Calculated properties

Compound, Space group, System, experimental value, Functional, Result
RbAg7Br12, #204, -, -, r²SCAN+rVV10, field gradient Vzz (Rb) 0.00 ×10²¹ V/m²; field gradient Vzz (Br) -28.9 ×10²¹ V/m²; field gradient's asymmetry (Br) 0.28; quadrupole coupling size (Br) 216 MHz; highest NQR line (Br) 109 MHz
Sr2AgMoO6, #14, -, -, r²SCAN shifted to the HSE06 gap, calculated onset above band gap 0.16 eV; onset of direct absorption at 10 per μm 1.59 eV; direct absorption at 589 nm 38 per μm; efficiency of an ideal solar cell 0.5 μm thick by direct absorption 27.7 %
FeSc7Cl12, #148, -, -, r²SCAN, magnetic moment 0.00 μB/atom
FeAsTe, P21/c, -, -, r²SCAN, elastic constant (C46) -21.9 GPa
KLiCu2Se2, #164, -, -, r²SCAN shifted to the HSE06 gap, calculated onset above band gap 0.02 eV; onset of direct absorption at 10 per μm 2.29 eV; direct absorption at 589 nm 4.7 per μm; efficiency of an ideal solar cell 0.5 μm thick by direct absorption 31.0 %
Sr2Cu6Ge2P3, #139, -, -, r²SCAN, mean Bader basin volume (Sr) 17.0 Å³; mean Bader basin volume (Cu) 13.5 Å³; mean Bader basin volume (Ge) 19.6 Å³; mean Bader basin volume (P) 20.1 Å³
NiAuZn, #107, -, -, r²SCAN, quadrupole coupling size (Zn) 0.687 MHz; highest NQR line (Zn) 0.206 MHz
green phase BaHo2CuO5, -, -, volume = 13.67 Å³/atom (diffraction), r²SCAN, volume 13.5 Å³/atom
La3CoBi, #65, -, -, r²SCAN+rVV10, quadrupole coupling size (Bi) 105 MHz; highest NQR line (Bi) 17.1 MHz
C19H14F3OP, #2, -, -, r²SCAN+rVV10, distance to the next valence band 0.00 eV
ZnSeO3·H2O, #14, -, -, r²SCAN+rVV10, elastic constant (C44) 18.7 GPa; elastic constant (C55) 28.8 GPa; elastic constant (C66) 16.6 GPa; elastic constant (C15) -9.0 GPa; elastic constant (C25) 0.8 GPa; elastic constant (C35) -3.9 GPa
BaSn3Ge, Cm, -, -, r²SCAN, calculated band gap 0.00 eV
LaSb2, #14, 121Sb nuclear gamma resonance (NGR) spectrum, -, r²SCAN+rVV10, mean isomer shift against InSb -0.47 mm/s
BaLaAgS3, Pnma, -, -, r²SCAN+rVV10, distance to the next valence band 0.00 eV
Ag2CdMnBr6, #146, -, -, HSE, calculated least direct gap 2.79 eV
Mg9Si5, #176, -, -, r²SCAN, elastic constant (C11) 138 GPa; elastic constant (C12) 34.3 GPa; elastic constant (C13) 18.4 GPa; elastic constant (C33) 142 GPa; elastic constant (C44) 28.6 GPa
NaAl2WO6, #15, -, -, r²SCAN+U, electron effective mass 8.30 m_e
Ti6ZnAl, #123, -, -, r²SCAN, quadrupole coupling size (Al) 0.983 MHz; highest NQR line (Al) 0.295 MHz
Fr2B12H12, #202, -, -, r²SCAN, electron density of states mass 0.54 m_e; effective density of conduction states at 300 K 9.8e+18 per cm³; distance to the next conduction band 1.51 eV; hole density of states mass 45 m_e; effective density of valence states at 300 K 7.6e+21 per cm³; distance to the next valence band 0.00 eV
Cs2HgPdF6, #139, -, -, r²SCAN with spin–orbit coupling, valence spin splitting 0.00 meV; valence spin splitting coefficient α 0.00 eV Å; conduction spin splitting 0.00 meV; conduction spin splitting coefficient α 0.00 eV Å
Ti6Zn5Sn, #65, -, -, r²SCAN, states at Fermi level with spin-orbit coupling 0.38 per eV per atom
C16H13NO3S2, P21, -, -, HSE, calculated least direct gap 3.36 eV; calculated band gap with spin-orbit coupling 3.36 eV
SrAu2Al2, #139, -, -, r²SCAN, bulk modulus 73 GPa
As4O5Cl2, P21/c, -, -, r²SCAN+rVV10, "electrons per atom (filled shells, Cl 3p) 5.4; band centre from the valence band top (filled shells, Cl 3p) -2.15 eV"
Y5Mg4Au, #123, -, -, r²SCAN, magnetisation 0.034 T; spin polarisation at Fermi level 2 %
CaMnOSe, #62, -, -, r²SCAN, nearest neighbours (Mn–O) 1.95 Å; nearest neighbours (Ca–O) 2.30 Å; nearest neighbours (Mn–Se) 2.58 Å
TaNi15Ge4, #123, -, -, r²SCAN, states at the Fermi level 0.21 per eV per atom
Pd8SnSb2, #12, -, -, r²SCAN, plasma frequency 4.70 eV; rms Fermi velocity 6.22 ×10⁵ m/s; resistivity times mean free path 14.6 ×10⁻¹⁶ Ω m²; lowest plasma frequency 4.05 eV; highest plasma frequency 5.08 eV; resistivity times mean free path along best axis 12.9 ×10⁻¹⁶ Ω m²
scheelite-type RbIO4, -, -, -, r²SCAN shifted to the HSE06 gap, onset of direct absorption at 1 per μm 4.80 eV; calculated onset above band gap 0.23 eV; onset of direct absorption at 10 per μm 5.17 eV; direct absorption at 589 nm 0.00 per μm; efficiency of an ideal solar cell 0.5 μm thick by direct absorption 0.0 %
Na3Ca2BiO6, #70, -, "volume = 13.41 Å³/atom (294 K, diffraction)", r²SCAN, volume 13.3 Å³/atom
NaSr2AlAs3, C2/m, -, -, r²SCAN+rVV10, distance to the next valence band 0.11 eV
C12H14F3NO4SSn, #2, -, -, r²SCAN+rVV10, formation energy -0.47 eV/atom